Crystal, Symmetry, System, Method, Remark, Result, expt.
Hg4SeTe3, R3m, "+1% uniaxial strain along [0001], other dimensions held", AM05, -, strain-induced change in total energy 0.661 meV/atom; uniaxial tensile stress (negative in compression) 0.698 GPa, -
orthorhombic Ni5Pd2, Immm, -, optB88-vdW, -, density of states within about 0.2 eV of the Fermi energy 1.666 states/eV per atom; near-EF spin polarization -79.54 %; largest local spin magnetic moment μ_spin 0.737 μ_B, -
rhombohedral Co2CuNi2, R3m, "(0001) biaxial strain, ε = +0.75%", GGA-PBE, -, magnetic moment 0.86 μB/atom, -
GaAl2As3, P3m1, +1.6% uniaxial strain along [1-100], GFN1-xTB (tight binding), -, mean atomic volume 22.6 A^3/atom, -
Cu4InBi, P-6m2, at 12 GPa, PBE+D3(BJ), -, density of states within about 0.2 eV of the Fermi energy 0.305 states/eV per atom, -
orthorhombic ordered Ga0.125Al0.875N, Cmmm, -, GGA-PBEsol, -, CBM effective mass 0.38 m₀, -
rhombohedral Cr2Mn4VW, R-3m, -, PET-OMat-S (machine-learned potential), -, mean atomic volume 11.9 A^3/atom, -
layered hexagonal AlN, P6_3/mmc, [0001] axis strained uniaxially by +1.2%, GW (G₀W₀@PBE), -, calculated minimum vertical band gap 4.643 eV, "AlN (F-43m): smallest direct gap = 5.93 eV (film, spectroscopic ellipsometry)"
monoclinic F4FeTl, C2/c, -, r²SCAN, -, magnetic moment 0.00 μB/atom, -
monoclinic MgO7Zn6, C2/m, -, r²SCAN, -, calculated minimum vertical band gap 1.889 eV, -
Cd5S2Se2Te, I-4m2, -, GGA-PBEsol, -, formation energy -0.55 eV/atom, -
BaCaTi2O6, Amm2, -, GGA-PBEsol, -, formation energy -3.22 eV/atom, -
tetragonal NbZn, P4/mmm, -, PET-MAD-S 1.6 (machine-learned potential), -, elastic stiffness coefficient c11 216.4 GPa; elastic stiffness coefficient c12 80.21 GPa; elastic stiffness coefficient c13 128.5 GPa; elastic stiffness coefficient c33 203.7 GPa; elastic stiffness coefficient c44 122.1 GPa, -
MoSe2, -, isolated sheet, GGA-PBE, -, lattice parameter a 3.318 Å; mean nearest-neighbour (NN) spacing 2.541 Å; geometric thickness (center to center of the outermost atoms) 3.339 Å; distance from selenium to the closest atom in its first coordination shell 2.541 Å; longest Se–X distance (X = first-shell neighbor) 2.541 Å, -
trigonal ordered Cd0.5Zn0.5O, P3m1, [0001] axis strained uniaxially by -1%, PET-OMat-S+D3(BJ) (machine-learned potential), -, mean atomic volume 14.2 A^3/atom, -
trigonal ordered Cd0.5Hg0.5S0.5Te0.5, P3m1, "(0001) biaxial strain, ε = +2%", Stillinger-Weber (force field), -, lowest zone-centre optic mode frequency (negative when imaginary) 55.33 cm^-1, -
tetragonal MnTe2Zn, P-4m2, -, GGA-PBEsol, -, magnetic moment 0.00 μB/atom, -
trigonal B3NP2, P3m1, -, GGA-PBE, -, bulk modulus B0 190 GPa, -
Co3Ge2Se2, R-3m, -2.4% uniaxial strain along [0001], PET-OMat-S (machine-learned potential), -, mean atomic volume 14.9 A^3/atom, -
h-BN, P63/mmc, -1% biaxial strain in the (0001) plane, GLLB-SC, -, CBM effective mass 0.67 m₀, -
tetragonal O4Pb2Ti, I4/mmm, -, GGA-PBEsol, -, calculated minimum vertical band gap 1.377 eV, -
SrAl2B2Se7, R32, -, r²SCAN, doubtful, orientationally averaged effective hole mass (harmonic average) 3.364 m₀, -
orthorhombic AlLiO6Pb2, Pmm2, -, SCAN, doubtful: it includes the strain energy of another functional's geometry, formation energy -1.47 eV/atom, -
Li2MnF6, P-3m1, +1% biaxial strain in the (0001) plane, MACE-MPA-0 (machine-learned potential), -, mean atomic volume 11.1 A^3/atom, unstrained Li2MnF6 (P-3m1): volume = 10.44 Å³/atom (diffraction)
tetragonal CoCu2, I4/mmm, "+2% biaxial strain in (110), no Poisson relaxation", WC, -, density of states within about 0.2 eV of the Fermi energy 0.827 states/eV per atom; average Fermi velocity 3.534 10⁵ m/s; near-EF spin polarization -61.67 %; largest local spin magnetic moment μ_spin 1.653 μ_B, -
2H-SnS2, P-3m1, "+1.6% biaxial strain in the (0001) plane, other dimensions held", PBE+D3(BJ), -, mean nearest-neighbour (NN) spacing 2.601 Å; distance from tin to the closest atom in its first coordination shell 2.601 Å; longest Sn–X distance (X = first-shell neighbor) 2.601 Å, -
AlB2-type B2V, -, "-3% biaxial strain in (0001), no Poisson relaxation", BLYP, -, lowest zone-centre optic mode frequency (negative when imaginary) 457.0 cm^-1, -
monoclinic ordered SnS1.25Se0.75, Cm, "-1.5% biaxial strain in (001), no Poisson relaxation", GGA-PBEsol, doubtful, orientationally averaged effective hole mass (harmonic average) 0.536 m₀, -
face-centered cubic Pd, -, -, GGA-PBEsol, -, density of states within about 0.2 eV of the Fermi energy 2.264 states/eV per atom; average Fermi velocity 2.781 10⁵ m/s, -
monoclinic ordered ZnSi0.5Ge0.5P2, Pc, -, RPBE, -, calculated bandgap 1.17 eV, -
Cd3S2Se, Imm2, -, PET-OMat-S (machine-learned potential), -, formation energy -0.64 eV/atom, -
HfPtS4, P2/m, "-3.6% biaxial strain in the (100) plane, other dimensions held", r2SCAN+rVV10, -, orientationally averaged effective hole mass (harmonic average) 0.585 m₀; strain-induced change in total energy 31.59 meV/atom; average in-plane stress (tensile positive) -7.152 GPa, -